In experiments on Co (cubic close-packed (fcc), nanocrystalline, Fm-3m), the ordered moment is 1.8 μB (film, 21.6 nm, for Co, 300 K, SQUID magnetometry).
Task: estimate the PBE result for Co (space group Fm-3m).
Answer: density of states within about 0.4 eV of the Fermi level 1.114 states/eV per atom, spin polarisation near the Fermi level -65.58 % and largest spin moment on one atom 1.641 μB

Task: estimate the PBEsol result for V_Si^{0} (site 6 of 14) in trigonal GeSi14C (space group P3m1, no. 156) (simulation box of 48 atoms).
Answer: density of states within about 0.4 eV of the Fermi level 0.142 states/eV per atom

Q: What does PBE give for V_Ir^{0} (site 2 of 2) in orthorhombic WRuIr2O8 (space group Pmmm, no. 47) (simulation box of 24 atoms)?
A: The density of states within about 0.4 eV of the Fermi level is 0.551 states/eV per atom.

Task: estimate the PBE result for tetragonal ordered Hf2Al0.25Ga0.75 (space group P422, no. 89).
Answer: density of states within about 0.4 eV of the Fermi level 0.948 states/eV per atom and energy of mixing from Hf2Ga and Hf2Al in the I4/mcm structure -1.244 meV/atom

Task: estimate the r2SCAN+rVV10 result for Ta_W^{0} in hexagonal TaWS4 (space group P-6m2, no. 187) (simulation box of 24 atoms) (remark: doubtful).
Answer: density of states within about 0.4 eV of the Fermi level 0.419 states/eV per atom

Q: What does SCAN give for Fe_Ti in trigonal TiPtS2Se2 (space group P-3m1, no. 164) (substituted fraction x = 1/4)?
A: The density of states within about 0.4 eV of the Fermi level is 0.324 states/eV per atom, the spin polarisation near the Fermi level is -3.60 %, the net spin moment of the cell is 4.866 μB and the largest spin moment on one atom is 3.585 μB.

Task: estimate the LAK result for Cd_Mg in half-Heusler MgCuSn (substituted fraction x = 1/8).
Answer: density of states within about 0.4 eV of the Fermi level 0.308 states/eV per atom

Task: estimate the revPBE+D3(BJ) result for ZnGeAs2 (space group R3m).
Answer: density of states within about 0.4 eV of the Fermi level 0.169 states/eV per atom

Q: What does r2SCAN+rVV10 give for Te substituting for Br in RuBr3 (space group P63/mcm) (1 in 18)?
A: The density of states within about 0.4 eV of the Fermi level is 0.541 states/eV per atom.

Q: What does PBE+D3(BJ) give for Zn_Ag (site 3 of 3) in dyscrasite (Ag3Sb) (space group Pmm2, no. 25) (8.33% Zn doping)?
A: The density of states within about 0.4 eV of the Fermi level is 0.312 states/eV per atom.

Q: What does PBEsol give for cubic ordered GaSb0.75As0.25 (space group P-43m, no. 215)?
A: The density of states within about 0.4 eV of the Fermi level is 0.040 states/eV per atom, the highest zone-centre vibration of the computed cell is 230.1 cm⁻¹ and the energy of mixing from GaAs and GaSb in the F-43m structure is 21.67 meV/atom.

Q: What does PBE give for Cd_Ga in cubic ordered Mo3Ga0.5Al0.5 (space group Pm-3, no. 200) (substituted fraction x = 1/4)?
A: The density of states within about 0.4 eV of the Fermi level is 0.445 states/eV per atom.

Q: What does PBEsol give for a neutral Mo vacancy in WMoP3As (space group Cm) (36-atom cell)?
A: The density of states within about 0.4 eV of the Fermi level is 0.251 states/eV per atom.

Task: estimate the PBE result for Bi_Se in a sheet of NbSSe (substituted fraction x = 1/12) (remark: doubtful: the average over energy may be far from the value at the Fermi level itself, and can even change the other way).
Answer: density of states within about 0.4 eV of the Fermi level 0.637 states/eV per atom

Q: What does PBE give for cubic Ir4Mn3Al (space group Im-3m, no. 229)?
A: The density of states within about 0.4 eV of the Fermi level is 0.604 states/eV per atom, the spin polarisation near the Fermi level is 68.57 % and the largest spin moment on one atom is 3.344 μB.

Q: What does r²SCAN give for In_Zn (8-fold site) in tetragonal V4Zn5 (space group I4/mmm, no. 139) (20% In doping) (remark: doubtful: the average over energy may be far from the value at the Fermi level itself, and can even change the other way)?
A: The density of states within about 0.4 eV of the Fermi level is 0.561 states/eV per atom.

Q: What does r2SCAN+rVV10 give for rhombohedral ordered Hf0.4Ti0.6N (space group R-3m, no. 166)?
A: The density of states within about 0.4 eV of the Fermi level is 0.381 states/eV per atom.

Q: What does PBEsol give for V_Al^{0} (next to 8 Rh) in tetragonal IrRh4Al5 (space group P4/m, no. 83) (simulation box of 30 atoms) (remark: doubtful)?
A: The density of states within about 0.4 eV of the Fermi level is 0.194 states/eV per atom.

Task: estimate the PBE result for N_i^{0} in orthorhombic IrPtGeSi (space group Pmc2_1, no. 26) (simulation box of 32 atoms).
Answer: density of states within about 0.4 eV of the Fermi level 0.203 states/eV per atom

Q: What does PBE give for a neutral Cu vacancy in Mo2Ag2Cu (space group I4mm) (25-atom cell)?
A: The density of states within about 0.4 eV of the Fermi level is 0.739 states/eV per atom.

Task: estimate the PBEsol result for C_N (next to 4 Hf and 2 Ti) in orthorhombic ordered Hf0.5Zr0.25Ti0.25N (space group Pmmm, no. 47) (12.5% C doping).
Answer: density of states within about 0.4 eV of the Fermi level 0.314 states/eV per atom

Q: What does LDA give for β-tin Si?
A: The density of states within about 0.4 eV of the Fermi level is 0.352 states/eV per atom.

Q: What does r²SCAN give for Zr2Nb3CN4 (space group Cm)?
A: The density of states within about 0.4 eV of the Fermi level is 0.336 states/eV per atom.

Task: estimate the PBEsol result for LiIrAl2 (space group Fm-3m).
Answer: density of states within about 0.4 eV of the Fermi level 0.373 states/eV per atom

Q: What does PBEsol give for V_Al^{0} (next to 8 Al and 4 Ti) in orthorhombic TiAl2 (space group Cmcm, no. 63) (simulation box of 36 atoms)?
A: The density of states within about 0.4 eV of the Fermi level is 0.742 states/eV per atom.

Task: estimate the PBE result for a neutral Se vacancy (4-fold site) in GaNb4Se8 (space group F-43m) (26-atom cell) (remark: doubtful).
Answer: density of states within about 0.4 eV of the Fermi level 0.427 states/eV per atom

Task: estimate the PBE result for BaHfNi4Al6 (space group P6/mmm).
Answer: density of states within about 0.4 eV of the Fermi level 0.590 states/eV per atom

Q: What does LDA give for Nb_Ta (4-fold site) in tetragonal Ta5Si3 (5% Nb doping)?
A: The density of states within about 0.4 eV of the Fermi level is 0.360 states/eV per atom.

Task: estimate the PBEsol result for P_Se in trigonal PdTeSe (space group P3m1, no. 156) (25% P doping).
Answer: density of states within about 0.4 eV of the Fermi level 0.394 states/eV per atom

Q: What does PBE give for Ca_Ru^{0} in tetragonal CaRu2Ge2 (space group I4/mmm, no. 139) (simulation box of 25 atoms)?
A: The density of states within about 0.4 eV of the Fermi level is 0.582 states/eV per atom.

Task: estimate the PBEsol result for monoclinic Au3Cu5Sn8 (space group P2/m, no. 10).
Answer: density of states within about 0.4 eV of the Fermi level 0.345 states/eV per atom

Task: estimate the PBEsol result for Ge_Pd^{0} in monoclinic Pt3PdGe2Si2 (space group Pm, no. 6) (simulation box of 32 atoms).
Answer: density of states within about 0.4 eV of the Fermi level 0.307 states/eV per atom